Measurements on CaAl2 (Fd-3m) find a volume of 21.49 Å³/atom (diffraction). When C15 CaAl2 (Fd-3m) is calculated with DFT (r2SCAN), the volume per atom is 21.2 Å^3/atom.

We ran GW (G0W0@r2SCAN) on tetragonal Hf(AsO$_{4}$)Cl (P4/nmm) (start: r²SCAN) and found that its computed bandgap is 7.22 eV.